Simulation summary

Compound & Space group & Case & Theory & Remark & Result & observed \\
\hline
AgRhF4 & Cmmm, #65 & Pd incorporated on the Rh sublattice (Pd_Rh), 25% Pd & DD-r2SCANH & - & computed electronic gap between occupied and empty levels 1.103 eV; total spin moment ms of the cell 1 μB; maximum local spin moment 0.914 μB & - \\
Ca4Nb4SnGe3 & Amm2, #38 & - & DFT (r2SCAN) & - & density of states within about 0.4 eV of the Fermi energy 0.579 states/eV per atom; mixing energy relative to CaNbGe and CaNbSn in the I4/mmm structure 10.32 meV per atom & - \\
ordered MgIn0.75Ga0.25 & P4/mmm, #123 & (110) surface plane, 4.5 Å film & DFT (r2SCAN) & doubtful & WF 3.83 eV & - \\
AlB2-type NbB2 & - & Fe incorporated on the Nb sublattice (Fe_Nb), 1 in 8 & LDA+SOC & - & density of states within about 0.4 eV of the Fermi energy 0.384 states/eV per atom; total spin moment ms of the cell 2.17 μB; maximum local spin moment 2.029 μB; largest absolute orbital contribution to an atom's magnetic moment 0.045 μB & - \\
Sr2Au3AgAl4 & C222 & Zn substituting for Al (site 3 of 3), 1 in 12 & optB88-vdW & doubtful: it includes the strain energy of another functional's geometry & energy of substitution 0.40 eV & - \\
Mn2RuZnN & P4/mmm, #123 & neutral vacancy on the N sublattice (V_N), 40-atom cell & hybrid DFT (HSE06) & - & density of states within about 0.4 eV of the Fermi energy 0.290 states/eV per atom; total spin moment ms of the cell 0.001 μB; maximum local spin moment 3.729 μB & - \\
GeO2 & Pnma & (100) surface, 4.8 Å film & HSE12 & - & computed energy gap 5.05 eV & bulk GeO2 (rutile, P42/mnm): band gap = 4.68 eV (10 K, optical absorption) \\
Rb4HfTe4 & I-42m & (110) surface, 20.9 Å film & hybrid DFT (HSE06) & - & computed lowest direct band-gap energy E_dir 3.014 eV & - \\